DFT results

We ran optB88-vdW on tetragonal Mg3Zr2Ru intermetallic (space group P4/mmm) (remark: doubtful: it includes the strain energy of another functional's geometry) and found that its E_form is -0.16 eV per atom.
We ran HSE06 on monoclinic beryllium mercury zinc sulfide Be2HgZnS4 (space group Cm) (lattice fixed to that of Be2HgZnSe4) and found that its lowest zone-center optical phonon frequency (negative if imaginary) is 45.64 cm^-1.
We ran r2SCAN on rhombohedral yttrium gold telluride YAuTe2 (space group R-3m) and found that its computed band gap Eg is 1.12 eV.
We ran PBEsol on trigonal Y3GeS2 (space group P-3m1) and found that its E_form is -1.75 eV per atom.
When hexagonal Y2ScGa6 intermetallic (space group P6/mmm) is calculated with HSE06, the average volume per atom is 20.3 Å^3/atom.
We ran optB88-vdW on beta-WB and found that its average volume per atom is 10.6 Å^3/atom. Measurements on WB (I41/amd) find a volume of 10.27 Å³/atom (diffraction).
We ran HSEsol on Cu2AlBSe4 (space group I-4) (+3% uniaxial strain along [001]) (remark: without LO-TO splitting) and found that its highest Γ-point phonon frequency is 577 cm^-1.
When tetragonal cesium silver carbide CsAgC2 (space group P4/mmm) is calculated with optB88-vdW, the lowest zone-center optical phonon frequency (negative if imaginary) is 33.37 cm^-1.